DFT results

Ra2VO4 (I4/mmm) by r2SCAN+U → volume 16.3 Å³/atom
Zr14Al28C35O (R3, rhombohedral), no spin by r²SCAN → volume 11.8 Å³/atom
ScMg15Cu16As16H (Pm, monoclinic), no spin by r²SCAN → volume 16.1 Å³/atom
Sc31IrAg32 (Im-3m, cubic) by r²SCAN → volume 19.7 Å³/atom
BaZnGa (Imm2, orthorhombic) by r2SCAN+rVV10 → volume 25.5 Å³/atom
DyBiBr6 (C2, monoclinic) by rev-vdW-DF2 → volume 35.0 Å³/atom
YTaGe (P4/nmm) by r²SCAN → volume 21.1 Å³/atom
Ca2Al3Si (P6/mmm, hexagonal) by r²SCAN → volume 23.8 Å³/atom
Bi7InGe6O24 (R3) by r2SCANh → volume 15.0 Å³/atom
BaVTeO6 (P-31c, trigonal) by r2SCANh → volume 14.8 Å³/atom
orthorhombic germanium(II) selenide by optB86b-vdW → volume 23.2 Å³/atom [experiment: volume 22.91 Å³/atom (diffraction)]
Aurivillius-phase bismuth calcium niobate by r²SCAN → volume 13.4 Å³/atom
MgHgTe2 (I-42d) by HSE06+D3 → volume 32.8 Å³/atom
In4Se3S2 (P2_1/m, monoclinic) by HSEsol → volume 26.2 Å³/atom
La4AgO7 (C2/m, monoclinic) by r2SCAN+rVV10 → volume 15.6 Å³/atom
Gd2SiI2 (P-3m1) by r²SCAN → volume 34.6 Å³/atom
ScHf5N6 (C2/m, monoclinic) by r²SCAN → volume 11.5 Å³/atom
NbMoB (Cmcm) by r²SCAN → volume 12.9 Å³/atom
TcFe5Ga4 (Pmmm, orthorhombic) by r²SCAN → volume 13.1 Å³/atom
La10Pb3Sb3 (P-62m, hexagonal) by r2SCAN+rVV10 → volume 33.8 Å³/atom
C40 CrSi2 (P6222) by r2SCAN+rVV10 → volume 11.5 Å³/atom [experiment: volume 12.02 Å³/atom (diffraction)]
CaY2S4 (Pnma, orthorhombic) by r2SCAN+rVV10 → volume 23.5 Å³/atom
cadmium polonide (CdPo) (F-43m, cubic) by r2SCAN+rVV10 → volume 37.7 Å³/atom [experiment: volume 37.01 Å³/atom (diffraction)]
Na2BaTa2O7 (I4/mmm, tetragonal) by r2SCAN+rVV10 → volume 13.5 Å³/atom